Simulation summary

At the PW91 level, Pb$_2$FeAsO$_6$ in Fm$\bar{3}$m (under 5 GPa pressure) shows a net moment of 0.50 μB per atom.

At the PBE level, CoZnO$_2$ in Cm shows a volume of 12.1 Å³ per atom.

According to HSE06@PBE, a sheet of BiSbTe3 has an ionization potential of 5.15 eV.

At the HSE06@PBE level, AlB$_3$N$_3$As in Imm2 shows a theoretical band gap of 1.73 eV.

At the r2SCAN level, ZrCuSi2 in P4/nmm (-3% biaxial strain in the (001) plane) shows a lattice constant a of 3.577 Å, a lattice constant c of 9.384 Å, a density of 5.835 g/cm³, a mean distance to the nearest neighbour of 2.495 Å, a shortest distance from Cu to its first shell of neighbours of 2.372 Å and a longest distance from Cu to its first shell of neighbours of 2.529 Å.

According to PET-OMat-S (machine-learned potential), ordered Hf$_{1.5}$Zr$_{1.5}$N$_2$ in Cm has an energy of formation of -1.50 eV per atom.

At the PBEsol level, GaAlB2N4 in P3m1 shows a hole mass (harmonic mean over directions) of 1.097 m_e.

According to rev-vdW-DF2, ReO3-type tungsten trioxide (under uniaxial strain of +2% in the [001] direction) has a volume of 14.0 Å³ per atom. Experimentally, unstrained WO3 (P21/c) has a volume of 13.22 Å³/atom (diffraction).

According to PBE, Na$_2$TaNbO$_6$ in P4/mmm (remark: without LO-TO splitting) has a top optical phonon of 856 cm⁻¹.

At the r2SCAN level, TiMo$_7$ in C2/m shows a density of states within about 0.2 eV of the Fermi level of 0.470 states/eV per atom.

At the PBE level, Mn$_4$FeGe$_3$ in P$\bar{3}$1m shows a lattice constant a of 7.137 Å and a lattice constant c of 4.917 Å.

At the PBE+D3(BJ) level, WSTe in R3m (under 2 GPa pressure) shows a lowest optical phonon at the zone centre (negative if imaginary) of 154.9 cm⁻¹, a mean electronic relative permittivity of 15.73 and a long-wavelength refractive index (mean over directions) of 3.966.